DFT results

With AM05, we obtain for Cr2CN (R-3m) (no spin) (remark: doubtful: it includes the strain energy of another functional's geometry) an energy relative to the ferromagnetic start of 59.16 meV per Cr atom.

With Tersoff (force field), we obtain for GeSi5 (I-4m2) (-1.5% biaxial strain in the (110) plane, other dimensions held) an energy relative to the unstrained cell of 6.271 meV/atom and a mean in-plane stress, positive in tension of -3.382 GPa.

With PBE, we obtain for 4H-silicon carbide ((0001) plane strained biaxially by +3%) a calculated smallest direct gap of 3.222 eV. In the lab, unstrained SiC (3C, F-43m) shows a smallest direct gap of 6.0 eV (298 K).

Calculations on In1 N3 Sc1 Y1 (Cmmm, #65) with HSE06 yield a calculated smallest direct gap of 1.655 eV.

Calculations on Mn1 O6 Pb1 Ti2 (R3, #146) with PBEsol yield a volume of 11.5 Å³ per atom.

Calculations on Al2 As1 In2 Sb3 (R3m, #160) with PET-OMAD-S (machine-learned potential) yield a bulk modulus of 48 GPa.

Calculations on Ge7 La3 (Cmmm, #65) with r2SCAN+rVV10 yield a density of states within about 0.2 eV of the Fermi level of 0.462 states/eV per atom.

With r2SCAN, we obtain for In3GaPSb2As (Pmm2) (remark: without LO-TO splitting) a highest zone-center phonon of 301 cm⁻¹.

With LDA, we obtain for half-Heusler ScNiSb (F-43m) a lowest optical phonon at the zone centre (negative if imaginary) of 210.8 cm⁻¹.

With optB88-vdW, we obtain for Al3 In1 Pd2 (Fmm2, #42) (in the unit cell of Cu2InAl3) a density of states within about 0.2 eV of the Fermi level of 0.341 states/eV per atom.

With PBE+U, we obtain for Pb4Hf2V2O13 (Imm2) a formation energy of -2.51 eV per atom.

With PBEsol, we obtain for Rh3Si2 (P-3m1) (+2% biaxial strain in the (0001) plane) a density of states within about 0.2 eV of the Fermi level of 0.235 states/eV per atom, an energy relative to the unstrained cell of 11.52 meV/atom and a mean in-plane stress, positive in tension of 6.738 GPa.

With rev-vdW-DF2, we obtain for Cu3GeO4 (Cm) a volume of 11.2 Å³ per atom.

Calculations on As2 Cl2 Pt1 Zr1 (P2/m, #10) (under an applied pressure of 4.5 GPa) with PBE+D3(BJ) yield a density of states within about 0.2 eV of the Fermi level of 0.341 states/eV per atom.

Calculations on Ru1 Si1 Zr1 (P-62m, #189) (under an applied pressure of 3 GPa) with MACE-MPA-0 (machine-learned potential) yield a volume of 15.9 Å³ per atom. In the lab, Ru1 Si1 Zr1 (P-62m) at ambient pressure shows a volume of 15.78 Å³/atom (diffraction).

Calculations on BaMgS2 (R-3m) with PBE yield an electron effective mass of 0.45 electron masses.

With PET-OMat-S (machine-learned potential), we obtain for CdS (cadmium sulfide) (P63/mmc, #194) ((11-20) plane strained biaxially by +1%) a volume of 21.4 Å³ per atom. Measurements on unstrained CdS (F-43m) find a volume of 24.81 Å³/atom (diffraction).

Calculations on Zn3Ga2O6 (R3m) (-1% biaxial strain in the (0001) plane) with PBE yield a volume of 11.5 Å³ per atom.

Calculations on Pb5 S4 Se1 (I4/mmm, #139) with LDA yield a formation energy of -0.59 eV per atom.

With r2SCAN, we obtain for GeCSi2O8 (C2) a volume of 11.7 Å³ per atom.

With PET-MAD-S 1.6+D3(BJ) (machine-learned potential), we obtain for Al1 In1 N3 Sc1 (I4mm, #107) a volume of 10.7 Å³ per atom.

Calculations on Ga1 In2 P1 Sb2 (Imm2, #44) with PBE yield a volume of 31.1 Å³ per atom.

Calculations on a 2D sheet of Cd1 Mo1 O6 Se1 (under an in-plane biaxial strain of +3%) with rSCAN yield a hole mass (harmonic mean over directions) of 2.287 m_e.

With PET-MAD-S 1.6 (machine-learned potential), we obtain for W3GeO8 (Pmmm) a shear modulus (Hill average) of 142.0 GPa, a Young's modulus (Hill average) of 361.9 GPa, a Poisson's ratio (Hill average) of 0.275, a longitudinal speed of sound in a polycrystal of 6.848 km/s, a transverse speed of sound in a polycrystal of 3.818 km/s and an elastic Debye temperature of 574.6 K.